Computed values

Compound & Symmetry & System & expt. & Method & Remark & Result \\
\hline
Y$_{24}$AgAl$_{7}$O$_{48}$ & Cm, #8 & - & - & DFT-r2SCAN & - & mass per unit volume 5.05 g/cm³; energy above the convex hull of competing phases 35 meV/atom; energy of cohesion 6.91 eV per atom \\
Hf$_{5}$Si$_{3}$ & P6$_{3}$/mcm, #193 & (11$\bar{2}$2) surface & - & the study of adsorption in HSE06+D4 (starting from r2SCAN's structures) & - & adsorption energy E$_{ads}$ of CO calculated using HSE06 with the D4 dispersion correction -4.748 eV \\
TiCu$_{2}$P & I4$_{1}$/amd, #141 & (110) surface & - & DFT-r2SCAN & - & E$_{surf}$ 1.49 J m⁻² \\
trichromium silicide (Cr$_{3}$Si) & Pm$\bar{3}$n, #223 & - & - & DFT-PBEsol & - & K$_{0}$ 267 GPa \\
Hf$_{2}$CoSi$_{2}$ & C2/m, #12 & (001) surface & - & DFT-r2SCAN & - & E$_{surf}$ 2.18 J m⁻² \\
Co3C & Pnma & - & bulk modulus 237 GPa (synchrotron XRD in a diamond anvil cell) & DFT-r2SCAN & - & K$_{0}$ 250 GPa \\
RaCu$_{2}$GeS$_{4}$ & P3$_{1}$21, #152 & - & - & DFT-HSE06 & - & average volume per atom 22.6 Å^3/atom \\
TaSe2 & P-6m2 & - & TaSe2 (P63/mmc): volume 21.58 Å³/atom (diffraction) & r2SCAN+rVV10 & - & average volume per atom 22.3 Å^3/atom \\
TiPd$_{2}$ & I4/mmm, #139 & - & - & DFT-r2SCAN & - & mass per unit volume 9.47 g/cm³; energy above the convex hull of competing phases -6 meV/atom; energy of cohesion 4.93 eV per atom; N(E$_{F}$) 0.65 per eV per atom \\
ZrCu7Al5 & Imm2 & - & - & DFT-r2SCAN & - & Fermi velocity (RMS average) 6.42 10⁵ m/s; plasma frequency ω$_{p}$ along a 5.44 eV; plasma frequency ω$_{p}$ along b 3.96 eV; intraband plasma frequency for c-axis polarisation 3.92 eV \\
Zn$_{2}$AlO$_{2}$N & Cmc2$_{1}$, #36 & - & - & DD-RSH-CAM with spin-orbit coupling & - & calculated DD-RSH-CAM minimum direct gap minus fundamental gap 0.00 eV \\
Nb2V2C3 & C2/m & dilute Sb solute & - & DFT-r2SCAN & - & Sb solution energy E$_{sol}$ 5.34 eV; ΔH$_{sol}$(Sb) at saturation 5.67 eV; Sb-induced volume change per dopant atom 4.3 Å^3 \\
TaMoO$_{5}$ & C2/c, #15 & - & - & r2SCAN+U & - & mass per unit volume 6.98 g/cm³; energy above the convex hull of competing phases 58 meV/atom \\
SrAlSiH & P3m1, #156 & - & - & a fit to the RPA's screening (on r2SCAN's bands) & - & range-separation parameter of the model dielectric function 1.19 Å⁻¹ \\
KHoTe$_{4}$ & P4/nbm, #125 & (001) surface & - & r2SCAN+rVV10 & 4f levels left out & semi-local DFT electron affinity (EA) 1.21 eV; E$_{vac}$ − E$_{VBM}$ (semilocal DFT) 1.51 eV \\
pyrochlore calcium pyroantimonate & - & (111) surface & - & r2SCAN+rVV10 & may be polar & E$_{surf}$ 1.88 J m⁻² \\